DFT results

monoclinic Gd₂O₇V₂ (C2) | r2SCAN+U shifted to the HSE06 gap | calculated optical absorption onset relative to E_g 0.19 eV | direct optical absorption onset E_onset at 10 μm⁻¹ 2.63 eV | absorption coefficient at 589 nm from direct transitions 0.00 per μm | ideal solar cell efficiency η (thickness L = 0.5 μm, direct absorption) 8.3 %
monoclinic Fe₃O₁₆P₄V (Pm) | r2SCAN+U | stiffness matrix element C11 134 GPa | stiffness matrix element C12 7.4 GPa | stiffness matrix element C13 52.5 GPa | stiffness matrix element C22 139 GPa | stiffness matrix element C23 3.0 GPa | stiffness matrix element C33 167 GPa
hexagonal As₂CoHf₃Ti₃ (P6̄2m) | r2SCAN | total DOS at the Fermi energy calculated with SOC 0.76 per eV per atom
triclinic C₄₀H₂₄S₂ (P1̄) | HSE06 | calculated smallest direct band-gap energy E_g,dir 1.26 eV | calculated band gap including spin-orbit coupling 1.26 eV [lab value: C40H24S2 (P-1): optical gap 1.81 eV (film, UV-vis absorption onset)]
tetragonal AgBaSn₂Zn (I4̄m2) | r2SCAN | CIE L* 78 | redness (a*) -3 | CIELAB b* (+ yellow, − blue) -3 | metric chroma C*_ab 4
tetragonal BIr₂Mg₂Sr (P4/mmm) | r2SCAN | ρ × λ (worst axis) 18.3 ×10⁻¹⁶ Ω m²
orthorhombic AlLuRh (Pnma) | r2SCAN | principal EFG component V_zz at the Lu site 8.13 ×10²¹ V/m² | Lu-site field-gradient asymmetry parameter 0.28 | Lu NQCC (absolute value) 686 MHz | highest zero-field quadrupole resonance frequency of the Lu nuclei 146 MHz | principal EFG component V_zz at the Rh site 8.71 ×10²¹ V/m² | Rh-site field-gradient asymmetry parameter 0.31
monoclinic GaNi₂Y₂ (C2/c) | r2SCAN | principal EFG component V_zz at the Ga site -2.99 ×10²¹ V/m² | Ga-site field-gradient asymmetry parameter 0.43 | Ga NQCC (absolute value) 12.4 MHz | highest zero-field quadrupole resonance frequency of the Ga nuclei 6.36 MHz